| formula | space group | case | method | volume [Å³/atom] | lab value |
|---|---|---|---|---|---|
| Nb6PtPd | P4/mmm | - | GGA-PBE | 17.3 | - |
| 3R-MoS2 | R3m | +1.5% biaxial strain in the (0001) plane | PBE+D3(BJ) | 17.5 | unstrained MoS2 (R3m): volume = 17.68 Å³/atom (diffraction) |